At the DFT (LDA) level, Co (space group Fm-3m, No. 225) shows a density of states within about 0.2 eV of the Fermi level of 1.110 states/eV per atom, a mean Fermi velocity of 3.819 10⁵ m/s, a spin polarisation near the Fermi level of -70.62 % and a largest spin moment on one atom of 1.595 μB. As measured, Co (cubic close-packed (fcc), nanocrystalline, Fm-3m) has an ordered moment of 1.8 μB (film, 21.6 nm, for Co, 300 K, SQUID magnetometry). At the SevenNet-l3i5 (machine-learned potential) level, the Mn-Co-Ni compound Mn3Co2Ni (space group P4/mmm, No. 123) (remark: without LO-TO splitting) shows a top optical phonon of 227 cm⁻¹. According to PBE0@PBE, α-GeTe has a calculated band gap of 1.15 eV. In experiments on it, the optical gap is 0.8 eV (crystalline, approximate absorption edge, probably Burstein-shifted above the true gap). According to SevenNet-l3i5 (machine-learned potential), the barium yttrium silver oxide Ba2YAg3O6 (space group P4/mmm, No. 123) has an energy of formation of -1.57 eV per atom. At the DFT-PBE level, rutile NbO2 shows a density of states within about 0.2 eV of the Fermi level of 0.526 states/eV per atom. According to DFT (LDA), Hf2Pt2SSe7 (space group P3m1, No. 156) has a density of states within about 0.4 eV of the Fermi level of 0.162 states/eV per atom. At the PET-OMat-S (machine-learned potential) level, Sc5In2N7 (space group I4/mmm) shows a bulk modulus of 182 GPa. According to DFT-PBE, antiperovskite Ca3PbO (space group Pm-3m, No. 221) (at 1 GPa) (remark: without LO-TO splitting) has a top optical phonon of 276 cm⁻¹. At the MACE-MPA-0 (machine-learned potential) level, the magnesium zirconium tantalum oxide MgZrTa2O8 (space group P2, No. 3) shows a volume of 12.0 Å³ per atom. According to DFT-r2SCAN, an ultrathin sheet of ScSbSeTe2 (remark: doubtful) has a mean electron mass of 0.37 electron masses. At the DFT-PBE level, Cr3Nb3C4 (space group P-3m1) (at 5 GPa) (remark: doubtful) shows a density of states within about 0.2 eV of the Fermi level of 0.927 states/eV per atom. According to DFT-r2SCAN, Pb2ZrTiO6 (space group Pmm2) (+4.5% biaxial strain in the (001) plane, other dimensions held) (remark: doubtful: the cells may differ in a second way, such as a distortion that only some of them made, so their differences needn't come from the stated change) has a mean electron mass of 0.40 electron masses.